Q: What does TM give for Pt<sub>8</sub>In<sub>15</sub>Fe in F-43m?
A: The DOS near E<sub>F</sub> (about ±0.4 eV) is 0.466 states/eV per atom, the DOS spin polarization near E<sub>F</sub> is -16.38 % and the largest local spin magnetic moment μ<sub>spin</sub> is 3.114 μ_B.

Q: What does HSE06 give for BaRh<sub>2</sub>B<sub>2</sub> in I4/mmm?
A: The DOS near E<sub>F</sub> (about ±0.2 eV) is 0.171 states/eV per atom.

Task: estimate the HSE12 result for PdTeI in P4<sub>2</sub>/mmc.
Answer: theoretical VBM–CBM gap 0.00 eV

Task: estimate the PBEsol result for Bi substituting for Te in Au3NbTe4 in P-43m (1 in 16) (remark: doubtful).
Answer: substitution energy E<sub>sub</sub> 1.06 eV

Q: What does LDA give for a (10-10)-oriented PdNiIn<sub>3</sub> surface in P-3m1 (11.5 Å slab)?
A: The DOS near E<sub>F</sub> (about ±0.2 eV) is 0.464 states/eV per atom.

Task: estimate the r2SCAN result for a neutral Ru-on-Cu antisite in RuCo<sub>2</sub>Cu in I-4m2 (36 atoms/cell).
Answer: mean outward relaxation of the nearest neighbours around the defect 0.019 angstrom and greatest distance moved by any host atom 0.041 angstrom

Task: estimate the r2SCAN+SOC result for a slab model of the (001) surface of PtCu<sub>2</sub> (thickness of about 11 Å, with substitution of the outermost Cu by Fe).
Answer: E<sub>vac</sub> − E<sub>F</sub> 4.93 eV

Task: estimate the N12 result for Li<sub>2</sub>CrO<sub>2</sub>F in P-3m1 (remark: not the ground state).
Answer: theoretical largest E<sub>g</sub> near the Fermi energy 0.993 eV and theoretical highest occupied to lowest unoccupied eigenvalue gap 0.993 eV

Q: What does r2SCAN give for ζ′-Au<sub>5</sub>Sn?
A: The cell length a is 5.132 angstrom, the c-axis lattice parameter is 14.53 angstrom, the D<sub>calc</sub> is 16.59 g/cm3, the average nearest-neighbor distance is 2.932 angstrom and the average distance between Au and its 12 nearest neighbours is 2.964 angstrom.
Measurements on it find a = 5.092, c = 14.333 Å (diffraction) and a density of 17.08 g/cm³ (ζ', hcp).

Q: What does SCAN give for Ga substituting for Sn in RbSn<sub>2</sub>Cl<sub>5</sub> in I4/mcm (25% Ga-doped)?
A: The total magnetic moment per cell is 1 μ_B and the largest local spin magnetic moment μ<sub>spin</sub> is 0.406 μ_B.

Task: estimate the LDA result for Sn substituting for Bi in Zr<sub>4</sub>Bi<sub>3</sub> in I-43d (substituted fraction x = 1/12) (remark: doubtful: it includes the strain energy of another functional's geometry).
Answer: substitution energy E<sub>sub</sub> -0.37 eV

Task: estimate the rev-vdW-DF2 result for a neutral missing S atom (site 2 of 4) in Zr<sub>3</sub>S<sub>4</sub>Te<sub>2</sub> in P3m1 (36-atom host supercell, chemical potentials taken from the elemental phases) (remark: doubtful: it includes the strain energy of another functional's geometry).
Answer: formation enthalpy 4.11 eV